DFT results

Crystal	Space group	System	Functional	Volume [Å³/atom]	lab value
K2PdF4	I4/mmm	-	MACE-MPA-0 (machine-learned potential)	18	-
Ti2Nb3N5	P-6m2	-	PET-OMat-S (machine-learned potential)	11	-
CoAl	P-6m2	-	GGA-PBE	12	-
MoSn2S6	R-3	-	LDA	20	-
Hf3ZrO8	Amm2	-	r2SCAN+rVV10	11	-
CuInO2	P3m1	at 4 GPa	PET-MAD-S 1.6 (machine-learned potential)	13	CuInO2 (R-3m) at ambient pressure: volume 13.60 Å³/atom (diffraction)
Pt5TlSi	P4/mmm	-	SevenNet-0 (machine-learned potential)	17	-
YScAl2N4	C2/m	-	r²SCAN	11	-
SrZrO3	Cm	-	vdW-DF2	16	SrZrO3 (Pnma): volume 13.79 Å³/atom (diffraction)
Sc2In3AlN6	Amm2	+1.5% uniaxial strain along [010]	GGA-PBEsol	12	-
HfZr2NbO8	P-42m	at 7.5 GPa	GGA-PBEsol	10	-
Mn2SeSO8	Amm2	spins ferromagnetic	GGA-PBE	13	-